Simulation summary

LDA predicts that C4H4O2 (space group P21) has a me* of 1.92 m0.
r2SCAN gives Hf6GeAs2 (space group P-62m) (P-62m order with 42% unlike pairs) a density of states within about 0.4 eV of the Fermi energy of 0.438 states/eV per atom and a relative energy taking the P-62m atomic ordering with 50% unlike-species pairs as zero of 4.698 meV atom⁻¹.
r2SCAN gives WRh7 (space group Fm-3m) a cell volume per atom of 14.0 A^3/atom.
HSE06+D3(BJ) predicts that LaInSe3 (space group R3m) has a calculated min. direct gap of 1.303 eV.
rVV10 predicts that titanium tantalum niobium sulfide (TiTa2NbS8) (space group P2/m) (remark: without LO-TO splitting) has a top zone-centre optical mode of 381 cm⁻¹.
optPBE-vdW predicts that Mg6STeSe4 (space group C2/m) has a calculated min. direct gap of 1.680 eV.
r2SCAN gives potassium lead tin oxide (K2PbSnO4) (space group P-6m2) a cell volume per atom of 20.0 A^3/atom.
HSE06 gives NaIn3P2Te2 (space group P-4m2) a calculated VBM–CBM gap of 1.26 eV.
HSE06 predicts that thallium cadmium chromium chloride (TlCdCrCl6) (space group P312) has a maximum site-projected spin moment of 2.943 μB.
r2SCAN predicts that Cu2BiBSe4 (space group Ama2) has a ρ_calc of 6.234 g/cm³, an average nearest-neighbor distance of 2.265 Å, a cell parameter a of 7.548 Å, a cell parameter along the b axis of 9.115 Å, a c lattice constant of 10.26 Å and an average nearest-neighbor distance at the 4-coordinate Bi site of 2.822 Å.
As measured, CO2 (Pa-3) has a volume of 14.82 Å³/atom (150 K, diffraction). LDA predicts that CO2-III (space group Cmce) has a cell volume per atom of 12.1 A^3/atom.
optB88-vdW gives CdZn4SeTe4 (space group Cm) (remark: doubtful: it includes the strain energy of another functional's geometry) a ΔHf of -0.54 eV per atom.
PBEsol+DMFT predicts that FeCo7 intermetallic (space group Fm-3m) has a calculated VBM–CBM gap of 0.00 eV.
r2SCAN gives Cr2Ir intermetallic (space group Cmcm) (+3% biaxial strain in the (001) plane) a strain-induced change in total energy of 26.01 meV atom⁻¹ and an average of the two in-plane principal stresses (tension taken as positive) of 10.62 GPa.
optB86b-vdW predicts that C2H7N3O2 (space group P-1) has a me* of 3.26 m0.
As measured, GaSb (F-43m) has a band gap of 0.8 eV (80 K, optical absorption edge). HSE06 gives zinc-blende GaSb (space group F-43m) a calculated min. direct gap of 0.620 eV.
vdW-DF3-opt2 gives Hf3Zr3Ta2N2 (space group Fmmm) (on the lattice of Zr3Ti3Ta2N2) a calculated VBM–CBM gap of 0.00 eV.
MS1 predicts that Ce4CuPt3In2 intermetallic (space group Amm2) has a density of states within about 0.2 eV of the Fermi energy of 1.509 states/eV per atom.
PBEsol+D3(BJ) gives SrCuBi intermetallic (space group P4/nmm) a ΔHf of -0.52 eV per atom.
r2SCAN gives W2Ru3Ni (space group Cm) (+2.4% biaxial strain in the (100) plane) a maximum distance from Ni to its first-shell neighbors of 2.824 Å and a (100) out-of-plane strain of -2.070 %.
rVV10 predicts that C4OS5 (space group Pc) (at 4 GPa) has a me* of 1.58 m0.
LDA gives MgCdSSe (space group R3m) (+0.75% uniaxial strain along [0001]) a calculated min. direct gap of 1.098 eV.
WC gives NiAu2 intermetallic (space group Cmcm) (remark: doubtful) a density of states within about 0.4 eV of the Fermi energy of 1.161 states/eV per atom.
r2SCAN predicts that Ti2ZrCo3 intermetallic (space group P4/mmm) (remark: without LO-TO splitting) has a top zone-centre optical mode of 301 cm⁻¹.